| formula | symmetry | case | observed | functional | remark | result |
|---|---|---|---|---|---|---|
| LuNi<sub>2</sub>B<sub>2</sub>C | I4/mmm | +1.5% biaxial strain in the (001) plane | - | DFT-PBEsol | - | electronic DOS in a window of about ±0.2 eV centered on the Fermi energy 0.476 states/eV per atom; energy difference ΔE with respect to the unstrained lattice 4.387 meV/atom; mean in-plane normal stress in the tension-positive convention 4.396 GPa |
| cubic CsPbBr<sub>3</sub> | - | - | - | DFT-PBEsol | without LO-TO splitting | highest Γ-point phonon frequency 92 1/cm |
| Al<sub>4</sub>SbPAs<sub>2</sub> | Pm | - | - | HSE06@PBE | - | computed band gap 1.2 eV |
| CdMnTe<sub>2</sub> | Cm | - | - | vdW-DF2 | - | magnetic moment 0.0 μB/atom |
| KLaHf2O6 | P4/mmm | at 3 GPa | - | MACE-MPA-0+D3(BJ) (machine-learned potential) | without LO-TO splitting | highest Γ-point phonon frequency 808 1/cm |
| Ir<sub>4</sub>GeSi<sub>3</sub> | Pm | - | - | PET-OMat-S (machine-learned potential) | without LO-TO splitting | highest Γ-point phonon frequency 411 1/cm |
| rock-salt CsH | Fm-3m | - | - | DFT (r2SCAN) | without LO-TO splitting | highest Γ-point phonon frequency 402 1/cm |
| SiO<sub>2</sub> | C2 | -2% uniaxial strain along [010] | unstrained SiO2 (amorphous, quartz glass): density = 2210 kg/m³ (293 K) | DFT-PBEsol | - | unit cell dimension a 7.699 Å; b 11.75 Å; lattice parameter c 4.950 Å; crystallographic density D<sub>x</sub> 1.950 g/cm3; ⟨d<sub>NN</sub>⟩ 1.620 Å; shortest O nearest-neighbour distance 1.610 Å |
| CsPbI3 | I4/mcm | - | - | DFT-PBEsol | - | computed direct gap E<sub>g</sub>,dir 1.531 eV |
| InGaAl₂Se₆ (indium gallium aluminum selenide) | Cm | +1.2% isotropic strain within the (001) plane | - | DFT-PBE | - | electron effective mass m* 0.24 m₀ |
| HfZrN2 | P-6m2 | -0.8% uniaxial strain along [1-100] | - | DFT-PBEsol | - | electronic DOS in a window of about ±0.2 eV centered on the Fermi energy 0.262 states/eV per atom; energy difference ΔE with respect to the unstrained lattice 1.094 meV/atom; σ (uniaxial, tension positive) -3.682 GPa |
| ZrTa<sub>7</sub>C<sub>8</sub> | I4/mmm | - | - | DFT-PBEsol | doubtful | electronic DOS in a window of about ±0.4 eV centered on the Fermi energy 0.293 states/eV per atom |
| In<sub>2</sub>TeSe | - | nanosheet, +0.75% biaxial strain in its plane | - | PET-OMat-S (machine-learned potential) | - | energy difference ΔE with respect to the unstrained lattice 0.801 meV/atom; mean in-plane stress (σ<sub>xx</sub> + σ<sub>yy</sub>)/2 (negative in compression) 0.428 N/m |
| Al<sub>5</sub>PAs<sub>4</sub> | R3m | - | - | revTPSS | - | electron effective mass m* 0.31 m₀ |
| CdN2 | Pna21 | - | - | DFT-PBEsol | - | formation energy from the elements 0.7 eV per atom |
| NbMoCSi | R3m | - | - | DFT-PBEsol | - | formation energy from the elements -0.3 eV per atom |
| SrHfSb2Te2 | P4mm | -0.75% biaxial strain in the (100) plane | - | DFT-PBEsol | - | minimum optical phonon frequency ω<sub>min</sub> at the Γ point (imaginary modes negative) 50.18 1/cm |
| chalcopyrite ZnSiAs<sub>2</sub> | I-42d | -1% biaxial strain in the (001) plane | unstrained ZnSiAs2 (I-42d): a = 5.61, c = 10.88 Å; unstrained ZnSiAs2 (chalcopyrite, I-42d): density = 4.7 g/cm³ | DFT-PBEsol | - | unit cell dimension a 5.538 Å; lattice parameter c 11.04 Å; crystallographic density D<sub>x</sub> 4.774 g/cm3; ⟨d<sub>NN</sub>⟩ 2.380 Å; shortest Zn nearest-neighbour distance 2.427 Å; longest Zn bond length in the first coordination shell 2.427 Å |
| Ti<sub>3</sub>HfSi<sub>4</sub> | Pmmm | - | - | DFT-PBE | - | formation energy from the elements -0.5 eV per atom |
| TaVS5 | I4mm | at 3 GPa | - | DFT-PBE | - | cell volume per atom 29 Å^3/atom |
| ScInN<sub>2</sub> | R-3m | +1% biaxial strain in the (0001) plane | - | MACE-MPA-0 (machine-learned potential) | without LO-TO splitting | highest Γ-point phonon frequency 482 1/cm |
| TiWO<sub>5</sub> | I4mm | at 8 GPa | - | PET-OMAD-S (machine-learned potential) | - | cell volume per atom 16 Å^3/atom |
| CoNiAl<sub>2</sub> | P2<sub>1</sub> | - | - | DFT (r2SCAN) | - | unit cell dimension a 4.565 Å; b 4.559 Å; lattice parameter c 4.572 Å; crystallographic density D<sub>x</sub> 5.989 g/cm3; ⟨d<sub>NN</sub>⟩ 2.375 Å; conventional unit-cell parameter β 90.31 ° |
| Cd<sub>2</sub>SSe | R-3m | - | - | DFT-PBEsol | doubtful | electronic DOS in a window of about ±0.2 eV centered on the Fermi energy 0.136 states/eV per atom |
| Ga<sub>3</sub>AlN<sub>4</sub> | Amm2 | +1% uniaxial strain along [010] | Al0.25Ga0.75N (alloy): optical gap = 4.2 eV (film, nanostructure, 10 K, approximate absorption edge, waveguide layer in GaN quantum dot heterostructure, photoluminescence excitation) | HSE06@PBE | - | computed band gap 3.5 eV |
| PdNi<sub>6</sub>Al | P4/mmm | - | - | DFT-PBEsol | - | electronic DOS in a window of about ±0.2 eV centered on the Fermi energy 1.292 states/eV per atom; spin polarization around the Fermi energy -58.04 %; largest on-site spin moment 0.502 μ_B |
| Hf<sub>2</sub>Zr<sub>3</sub>NbN<sub>6</sub> | P3m1 | +2.4% shear strain between [1-100] and [0001] | - | revPBE | - | computed band gap 0.0 eV |
| LiCaPb<sub>2</sub> | F-43m | - | - | DFT (r2SCAN) | doubtful: it includes the strain energy of another functional's geometry | formation energy from the elements -0.3 eV per atom |
| In<sub>4</sub>Se<sub>3</sub>S | Pm-3m | +3% uniaxial strain along [111], other dimensions held | - | DFT (LDA) | - | minimum optical phonon frequency ω<sub>min</sub> at the Γ point (imaginary modes negative) 14.21 1/cm |
| GeSi<sub>5</sub>C<sub>6</sub> | P31m | +1% biaxial strain in the (10-10) plane | - | DFT-PBE | - | lattice parameter c 5.180 Å; crystallographic density D<sub>x</sub> 3.584 g/cm3; ⟨d<sub>NN</sub>⟩ 1.910 Å; shortest Si nearest-neighbour distance 1.891 Å; longest Si bond length in the first coordination shell 1.933 Å; relative change in the (10-10) interplanar spacing -0.299 % |
| NiClI | - | nanosheet, +1% biaxial strain in its plane | - | vdW-DF2 | - | largest on-site spin moment 1.388 μ_B; energy difference ΔE with respect to the unstrained lattice 1.422 meV/atom; mean in-plane stress (σ<sub>xx</sub> + σ<sub>yy</sub>)/2 (negative in compression) 0.491 N/m |
| SnGeO<sub>4</sub> | Cmmm | - | - | CHGNet 0.3.0 (machine-learned potential) | - | cell volume per atom 11 Å^3/atom |